DFT results

Formula, Space group, System, Method, Result, lab value
Hf3CN2(110) slab, I4/mmm, 6.9-Å-thick slab, r²SCAN, vacuum work function 2.5 eV, -
zinc-blende CdO(110) slab, -, 9.1-Å-thick slab, PBEsol, calculated bandgap 0.6 eV, "bulk CdO (Fm-3m): band gap = 0.84 eV (100 K, thermoreflectance)"
SiC, I-4m2, "neutral Li(i), 32-atom supercell at +1% equibiaxial strain parallel to (001), Si-rich growth conditions", SevenNet-0 (machine-learned potential), energy of formation 1.2 eV, -
ordered NiGe0.5Si0.5(100) slab, P2_1, 9.2-Å-thick slab, PBEsol, density of electronic states g(E) within roughly 0.2 eV on either side of the Fermi level 0.378 states/eV per atom, -